When tetragonal TaVCo [P4/nbm, #125] is calculated with HSE (remark: doubtful: it includes the strain energy of another functional's geometry), the ΔE_f is 0.1 eV/atom.
When rhombohedral C3H12AlN [R3m, #160] ((11-20) in-plane biaxial strain of +2.4%) is calculated with r2SCAN+D3(BJ), the average electron effective mass is 1.54 m₀.
When orthorhombic B7N3P3As [Imm2, #44] is calculated with PET-OMAD-S (machine-learned potential), the Hill shear modulus is 178.4 GPa, the modulus of elasticity (Hill average) is 419.3 GPa, the polycrystalline Poisson's ratio ν (Hill average) is 0.175, the Vickers hardness (empirical model) is 26.93 GPa, the aggregate compressional wave velocity V_P is 11.11 km s⁻¹ and the v_t (polycrystal) is 6.970 km s⁻¹.
In experiments on unstrained BN (F-43m), the volume is 5.91 Å³/atom (diffraction). When hexagonal BN [P-6m2, #187] (ε_[1-100] = +3%, uniaxial) is calculated with r2SCAN+rVV10, the volume is 9 Å3/atom.
When MnS [P42/mnm] (on the lattice of CdS) is calculated with GGA-PBEsol, the average nearest-neighbor distance is 2.522 angstrom and the avg. NN distance at the Mn site (4 neighbors) is 2.530 angstrom.
We ran GGA-PBEsol on hexagonal ordered Hf0.5Zr0.5As0.5P0.5 [P-6m2, #187] and found that its volume is 19 Å3/atom.
When orthorhombic SrCuO2 [Cmmm, #65] is calculated with GGA-PBEsol, the ΔE_f is -1.7 eV/atom.
When monoclinic Y2CoReCSi2 [Cm, #8] (keeping the Y2CoMnCSi2 lattice) is calculated with HLE17, the density of states within about 0.2 eV of the Fermi energy is 0.507 states/eV per atom.